Task: estimate the GW (G0W0@PBE) result for Cd2MgS2Te (P3m1, #156) (at a pressure of 3 GPa).
Answer: calculated band gap 0.80 eV

Q: What does HISS give for intermetallic MnRh2Al3 (P4/mmm, #123) (biaxially strained by +1.5% in the (001) plane)?
A: The calculated band gap is 0.00 eV.

Task: estimate the B1WC result for CuTlSe2 (I-42d) (on the lattice of CuInSe2) (remark: doubtful: the k-mesh, or the interpolation on it, may be too coarse).
Answer: calculated band gap 0.31 eV

Q: What does PBE0 give for KHClI (Pm)?
A: The calculated band gap is 5.79 eV.

Task: estimate the optB86b-vdW result for intermetallic HfPtAg2 (I4/mmm, #139) (cell parameters taken from HfPtPd2).
Answer: calculated band gap 0.00 eV

Q: What does LDA give for GeLi2S2Se2Th (P2/m, #10)?
A: The calculated band gap is 0.58 eV.

Q: What does HSE06 give for the zirconium tin oxide ZrSnO4 (I-4m2, #119)?
A: The calculated band gap is 4.94 eV.

Q: What does HSE06 give for the magnesium hafnium oxide MgHfO3 (R-3, #148) (cell parameters taken from CdHfO3)?
A: The calculated band gap is 5.98 eV.

Experiment gives O4ScV (I41/amd) an optical gap of 3.49 eV (77 K, lowest band of the luminescence excitation spectrum).
Task: estimate the HSE03 result for scheelite O4ScV.
Answer: calculated band gap 3.65 eV

Task: estimate the LDA result for CaScSe2 (R-3m).
Answer: calculated band gap 0.00 eV

Task: estimate the HSE06 result for TaNbPt10 (C2/m).
Answer: calculated band gap 0.00 eV

Task: estimate the PBEsol+D3 result for BaCdOS (P63mc, #186).
Answer: calculated band gap 1.79 eV

Task: estimate the HSE06 result for SnAgGe (F-43m).
Answer: calculated band gap 0.00 eV

Task: estimate the evGW@r2SCAN result for Br3Si (R-3, #148) (at a pressure of 2 GPa).
Answer: calculated band gap 7.04 eV

Q: What does r2SCAN give for Ni2Al (Fd-3m)?
A: The calculated band gap is 0.00 eV.

Q: What does HSE06 give for the sodium cadmium phosphide NaCdP (P-6m2, #187)?
A: The calculated band gap is 0.60 eV.

Task: estimate the HSE06 result for the barium cobalt nickel arsenide BaCoNiAs2 (I-4m2, #119) (cell parameters taken from BaCoNiP2).
Answer: calculated band gap 0.00 eV

Task: estimate the PBEsol result for intermetallic AgSc4Zr (P4/mmm, #123) (cell parameters taken from MgSc4Zr).
Answer: calculated band gap 0.00 eV

Q: What does HSE06 give for the copper indium tin antimonide Cu2InSnSb2 (R3m, #160) (cell parameters taken from Au2InSnSb2)?
A: The calculated band gap is 0.00 eV.

Q: What does r2SCAN0 give for the mercury thallium lead chloride HgTl2PbCl4 (C2/m, #12) (biaxially strained by -1% in the (100) plane)?
A: The calculated band gap is 3.28 eV.

Q: What does HSE06 give for ordered Mg0.2Hg0.4Zn0.4Se (I-4m2, #119)?
A: The calculated band gap is 1.09 eV.

Q: What does rev-vdW-DF2 give for BrSbTe (P3m1, #156) (cell parameters taken from TeAsBr)?
A: The calculated band gap is 0.23 eV.

Q: What does DD-r2SCANH give for the cesium gold bromide Cs2AuBr (Cmcm, #63) (cell parameters taken from Cs2AuCl)?
A: The calculated band gap is 1.74 eV.

Task: estimate the LDA (VWN) result for RhF3 (R-3c).
Answer: calculated band gap 0.77 eV